crystal	symmetry	case	measured	method	remark	result
Ge2As2Te	Cc	-	-	r²SCAN+D4	-	cell volume per atom 25.9 Å3/atom
Hf6RuPb2	P-62m	-	-	derived from r²SCAN and from Eliashberg theory (on PBEsol's linear response)	-	thermodynamic critical magnetic field at 0 K 31 mT
Tl2ZrCl6	P2_1/c	-	-	r²SCAN+rVV10	-	cell volume per atom 27.4 Å3/atom
Si8BAs	P1	-	-	DFT-r2SCAN	-	calculated electronic band gap 0.63 eV
Sr2MgH6	P-3m1	-	-	DFT-r2SCAN	-	ΔHf -0.54 eV atom⁻¹
CdZrF6	R-3	-	-	r²SCAN+rVV10	-	net magnetization 0.00 μB/atom
KRh2P2	I4/mmm	-	-	DFT-r2SCAN	-	phonon-limited resistivity at 300 K along the most conductive direction (r2SCAN) 13.54 μΩ·cm; resistivity anisotropy ρ_max/ρ_min (r2SCAN) 20.63; electrical resistivity due to phonon scattering at 77 K, calculated with Ziman's formula and the r2SCAN functional 2.38 μΩ·cm; temperature coefficient of resistivity (TCR) due to electron-phonon scattering at 300 K, calculated with r2SCAN 0.39 % per K; Drude relaxation time at 300 K (r2SCAN) 20.0 fs; ħω_p (r²SCAN) 3.51 eV
CoHf2Te2	P6_3/mmc	-	-	r²SCAN+rVV10	-	maximum local moment m_max 1.11 μ_B; μ0M 0.01 T; magnitude of the spin polarization at the Fermi level 47 %; energy advantage of parallel spin alignment over the best alternative arrangement 5 meV per magnetic atom
half-Heusler MnNiSb	-	-	resistivity = 60 μΩ cm (C1_b half-Heusler, approximate)	phonons alone in PBEsol, with the spins held in order, at 300 K	-	resistivity due to electron-phonon scattering at 300 K 9.19 μΩ·cm; electron mean free path due to electron-phonon scattering at 300 K 17.0 nm
GaTeCl	Pnnm	-	-	r²SCAN, of the electrons alone, at long wavelengths	-	birefringence δ 0.517; n 2.364
Th2AsS	P6_3/mmc	-	-	DFT-r2SCAN	-	density 9.25 g cm⁻³; energy relative to competing phases 85 meV atom⁻¹; E_coh per atom 6.16 eV atom⁻¹; DOS at EF 0.63 per eV per atom
RbIn2Ga2P2	Immm	-	-	DFT-r2SCAN	-	maximum zone-center phonon frequency without the nonanalytic correction 358 cm-1; min. optical phonon freq. 32 cm-1; vibrational frequency of rubidium moving in phase with its own copies 43 cm-1
B3 BeSe	-	carriers: holes	-	a thermal average over PBEsol's bands (fitted to HSE06's, with spin-orbit coupling)	-	hole conductivity effective mass (HSE06 bands) 0.567 m₀
Li3AuN4	P-3m1	-	-	DFT-PBE	-	density 5.06 g cm⁻³; energy relative to competing phases -7 meV atom⁻¹; E_coh per atom 3.89 eV atom⁻¹; DOS at EF 0.26 per eV per atom
YRuOsSb	P4/nmm	-	-	r²SCAN+rVV10	-	ΔHf -0.21 eV atom⁻¹
low-temperature LaIr2Si2	-	-	volume = 17.18 Å³/atom (diffraction)	DFT-r2SCAN	-	cell volume per atom 17.7 Å3/atom
otavite (CdCO3)	R-3c	-	-	DFT-HSE06	-	high-frequency dielectric constant 2.97; lowest optical phonon frequency at Γ 103 cm-1; ω_max(Γ) with LO–TO splitting 1592 cm-1
Ba4Ag3	I-43d	-	-	PBEsol, quasi-harmonic to first order	-	orientationally averaged linear TEC α at T = 300 K (GGA-PBEsol) 23.8 ×10⁻⁶ K⁻¹; GGA-PBEsol mean Grüneisen coefficient at 300 K 1.26; thermal pressure coefficient αK_T at 300 K (PBEsol) 1.43 MPa/K
AlGeSe	P-3m1	-	-	DFT-r2SCAN	-	CBM effective mass 0.36 m₀
BaCN2	Pnnm	-	-	r²SCAN+rVV10	-	pressure coefficient of the mean refractive index 9.46 10⁻³ per GPa; maximum stress-optic constant C 81.8 per TPa; highest AO figure of merit for longitudinal acoustic waves 16.38 10⁻¹⁵ s³/kg; maximum Brillouin figure of merit n⁷p²/(ρv) 525.3 10⁻⁹ m² s/kg
CaSnSiS4	Pnma	-	-	r²SCAN+rVV10	-	ΔHf -1.16 eV atom⁻¹
Cs2ZrS2Cl2	I4/mmm	-	-	DFT-r2SCAN	-	density 3.66 g cm⁻³; energy relative to competing phases 44 meV atom⁻¹; E_coh per atom 4.23 eV atom⁻¹
KLiZnSe2	I-4m2	-	-	DFT-r2SCAN	-	net magnetization 0.00 μB/atom
BiThTe	P4/nmm	-	-	rev-vdW-DF2	-	net magnetization 0.00 μB/atom
TlBi	Pm-3m	-	-	DFT-r2SCAN	-	ΔHf 0.12 eV atom⁻¹
Ho2MgZrAs4	P4/mmm	-	-	PBEsol, at 300 K with vibrations	-	vibrationally corrected PBEsol equilibrium volume at 300 K 21.95 Å3/atom
CsSnCl3	R3m	-	-	DD-RSH-CAM with spin-orbit coupling	-	calculated minimum direct energy gap less the fundamental gap with the dielectric-dependent range-separated hybrid DD-RSH-CAM 0.03 eV
H3AsO3	R3	-	-	DFT-HSE06	-	calculated minimum direct band gap 6.47 eV
KZnSn	P6_3/mmc	-	-	r²SCAN+rVV10	-	density 3.91 g cm⁻³; energy relative to competing phases 166 meV atom⁻¹; E_coh per atom 2.13 eV atom⁻¹; DOS at EF 0.44 per eV per atom
LiCaSb	P6_3mc	-	-	DFT-PBEsol	-	net magnetization 0.00 μB/atom
Mg2PtGe	P6_3/mmc	-	-	DFT-r2SCAN	-	net magnetization 0.00 μB/atom
P2Se2S	C2	-	-	r²SCAN+rVV10	without LO-TO splitting	highest optical phonon frequency at Γ 483 cm-1